Calculated properties

DFT (r2SCAN) predicts that MgPtAu₂O₄ [P2/m, monoclinic] has an average volume per atom of 12.8 Å³ per atom.
r²SCAN+rVV10 predicts that a randomly substituted solid solution of WₓTe₁₋ₓS₂ (x = 0.872) [R3m, rhombohedral] (remark: The semilocal gap was 0.10 eV narrower at other k-points than at the end members' valleys, so the gap is too wide by about that) has an average volume per atom of 19.0 Å³ per atom.
DFT (r2SCAN) gives a randomly substituted solid solution of W₁₋ₓMoₓ (x = 0.75) [Im3̄m, cubic] an average volume per atom of 15.7 Å³ per atom.
DFT (r2SCAN) predicts that a random alloy of Fe3B0.5C0.5 [Pnma] has an average volume per atom of 9.8 Å³ per atom.
r²SCAN+rVV10 gives a randomly substituted solid solution of GaSb₁₋ₓAsₓ (x = 0.622) [F4̄3m, cubic] an average volume per atom of 24.6 Å³ per atom.
DFT (r2SCAN) gives a randomly substituted solid solution of Ti₂Al₀.₂₅Ga₀.₇₅C [P6₃/mmc, hexagonal] an average volume per atom of 13.7 Å³ per atom.
r²SCAN+rVV10 gives C₄N₆ [Cmce, orthorhombic] an average volume per atom of 13.3 Å³ per atom. When C4N6 (Cmce) is measured, the volume is 14.21 Å³/atom (150 K, diffraction).
r²SCAN+rVV10 predicts that Y2P [P-3m1] has an average volume per atom of 27.8 Å³ per atom.
DFT (r2SCAN) gives a randomly substituted solid solution of YMg₁₋ₓAuₓ (x = 0.5) [Pm3̄m, cubic] an average volume per atom of 25.0 Å³ per atom.
DFT (r2SCAN) gives LiPmSmZn [P4mm, tetragonal] an average volume per atom of 25.8 Å³ per atom.
DFT (r2SCAN) gives a randomly substituted solid solution of TaₓNb₁₋ₓN (x = 0.233) [P6̄m2, hexagonal] an average volume per atom of 10.8 Å³ per atom.
DFT (r2SCAN) gives a randomly substituted solid solution of MnₓTa₁₋ₓCoGe (x = 0.25) [Pnma, orthorhombic] an average volume per atom of 13.8 Å³ per atom.